Crystal; Space group; Case; Theory; Calculated smallest valence-to-conduction band gap at the same k-point [eV]; experiment
ilmenite-type LN(11-20) slab; R-3, rhombohedral; 7.8 Å thick layer; HSE06@PBE; 5.810; bulk LiNbO3 (R3c): smallest direct gap 3.9 eV (single crystal, 298 K, direct transition)
Br6 Ge1 Zn1; R3, rhombohedral; two-dimensional crystal, 2-layer; HSE06@PBE; 2.434; -
Al1 Ga1 In1 P3(11-20) slab; P3m1, trigonal; 7.9 Å thick layer; PBEsol; 1.532; -
Cl1 N1 Zn2; R3m, rhombohedral; two-dimensional crystal, thickness 1 layer; HSE06; 1.634; bulk Cl1 N1 Zn2 (Pna21): band gap 3.21 eV